Calculated properties

Within PBEsol, TaTi5C4Si2 (P3m1) is found to have a DOS near EF (about ±0.4 eV) of 0.299 states/eV per atom, a VRH shear modulus G of 146.2 GPa, a Hill-averaged Young's modulus of 355.3 GPa, an elastic constant C11 of 381.1 GPa, an elastic constant C12 of 107.7 GPa and an elastic constant C13 of 128.4 GPa. monoclinic CaPbO3 (calcium metaplumbate) (C2/m, no. 12) was studied in r2SCAN+rVV10, where its electron effective mass m* equals 0.32 m_e. BaMgPO4F (C2/c) was studied in PBEsol, where its static εr equals 18. Within PBEsol, cubic WO3 (tungstic oxide) (Im-3, no. 204) is found to have a ΔEf of -2.2 eV atom⁻¹. When WO3 (P21/c) is measured, the formation enthalpy is -842.9 kJ/mol, or -2.184 eV/atom. Pt7Au (Fm-3m) was studied in PET-OMat-S (machine-learned potential), where its VRH shear modulus G equals 44.20 GPa, its Hill-averaged Young's modulus equals 124.7 GPa, its elastic constant C11 equals 265.2 GPa, its elastic constant C12 equals 218.6 GPa, its elastic constant C44 equals 67.71 GPa and its Voigt-Reuss-Hill Poisson ratio ν_VRH equals 0.411. Within HSE12s, scheelite-type LuVO4 (I41/a) (at 20 GPa) (remark: without LO-TO splitting) is found to have a highest-frequency Γ mode without LO–TO splitting of 956 1/cm. In experiments on LuVO4 (I41/a) at ambient pressure, the highest zone-centre phonon is 830 cm⁻¹ (Raman). Within r2SCAN+SOC, SnZn4Se5 (I-4) is found to have a ΔEf of -0.7 eV atom⁻¹. Within r2SCAN, tetragonal ordered In0.125Ga0.75Al0.125N (P-42m, no. 111) (remark: without LO-TO splitting) is found to have a highest-frequency Γ mode without LO–TO splitting of 743 1/cm. trigonal Nb3VZn2C2 (P3m1, no. 156) was studied in SevenNet-0 (machine-learned potential) (remark: without LO-TO splitting), where its highest-frequency Γ mode without LO–TO splitting equals 632 1/cm. cubic Ca3PBr3 (Pm-3m, no. 221) was studied in r2SCAN, where its electron effective mass m* equals 0.43 m_e. Within LDA, BaMgPdCd (R3m) is found to have a mean atomic volume of 26 Å^3/atom. monoclinic Ag2CdGeSeTe3 (Cm, no. 8) was studied in optB88-vdW, where its mean atomic volume equals 32 Å^3/atom.